C5H3AgBrNO3S (C2/c): calculated and measured properties

Volume. Calculations give 12.16 Å³/atom with r2SCAN+rVV10. Experiment gives 12.77 Å³/atom (296 K, diffraction).